DFT results

- BaCaTa2O6 (P4/mmm): MACE-MPA-0 (machine-learned potential) cell volume per atom 14 Å^3/atom
- intermetallic CoCuAl (I4mm), +0.75% uniaxial strain parallel to [100]: PET-OMat-S (machine-learned potential) cell volume per atom 12 Å^3/atom
- ordered Si$_{0.2}$Ge$_{0.8}$ (R-3m): r²SCAN cell volume per atom 22 Å^3/atom
- chalcostibite copper antimony disulfide (Pnma), -2.4% uniaxial strain parallel to [010]: CHGNet 0.3.0+D3(BJ) (machine-learned potential) (remark: doubtful: it relaxed to a cell whose proportions differ from the given one's by over 8%) cell volume per atom 20 Å^3/atom [lab value: unstrained CuSbS2 (Pnma): volume 20.69 Å³/atom (diffraction)]
- TiSiC$_{2}$ (R3m), ordering with R3m symmetry, 12% of pairs unlike: PET-OMAD-S (machine-learned potential) cell volume per atom 12 Å^3/atom
- BaLaFeBiO$_{6}$ (Cm): GGA-PBEsol cell volume per atom 14 Å^3/atom
- intermetallic Co$_{2}$Ni$_{2}$Cu$_{3}$ (Imm2), at p = 16 GPa: EAM (force field) cell volume per atom 10 Å^3/atom
- intermetallic MoIr$_{2}$Co (Cmcm), under biaxial strain of +1.5% in the (001) plane: SG4 cell volume per atom 14 Å^3/atom